DFT results

We ran DFT (r2SCAN) on Hf$_{2}$TiNb$_{2}$N$_{5}$ [Immm, No. 71] ((010) plane strained biaxially by +2.25%) and found that its density of states within about 0.2 eV of the Fermi level is 0.426 states/eV per atom. We ran DFT (PBEsol) on NbSi$_{3}$C$_{2}$Ge$_{2}$ [Amm2, No. 38] and found that its density of states within about 0.2 eV of the Fermi level is 0.336 states/eV per atom. We ran GFN1-xTB (tight binding) on ordered Zr$_{0.5}$Ti$_{0.5}$Se$_{2}$ [I$\bar{4}$m2, No. 119] ((001) plane strained biaxially by +4.5%) and found that its density of states within about 0.2 eV of the Fermi level is 0.602 states/eV per atom, its energy relative to the unstrained cell is 47.63 meV/atom and its mean in-plane stress, positive in tension is 6.418 GPa. When Ta2AsP [Imm2] (-0.75% biaxial strain in the (001) plane) is calculated with DFT (PBE), the density of states within about 0.2 eV of the Fermi level is 0.136 states/eV per atom, the energy relative to the unstrained cell is 2.123 meV/atom and the mean in-plane stress, positive in tension is -2.698 GPa. As measured, SrRuO3 (Pnma) at ambient pressure has an ordered moment of 1.4 μB (for Ru, neutron powder diffraction). When cubic perovskite SRO (pressurized to 5 GPa) is calculated with DFT (PBE), the density of states within about 0.2 eV of the Fermi level is 0.495 states/eV per atom, the spin polarisation near the Fermi level is 2.17 % and the largest spin moment on one atom is 1.141 μB. When AlB2-type HfB2 [P6/mmm] (+1.5% uniaxial strain along [0001]) is calculated with DFT (PBE), the density of states within about 0.2 eV of the Fermi level is 0.095 states/eV per atom, the energy relative to the unstrained cell is 2.605 meV/atom and the uniaxial stress, positive in tension is 5.852 GPa. When HfSiCSn [Pmm2, No. 25] (lattice parameters set to PbSiCSn values) is calculated with rev-vdW-DF2, the density of states within about 0.2 eV of the Fermi level is 0.731 states/eV per atom and the mean Fermi velocity is 3.308 10⁵ m/s. We ran TPSS on CoPd3Ni2Si3 [I-4m2] and found that its density of states within about 0.2 eV of the Fermi level is 0.660 states/eV per atom.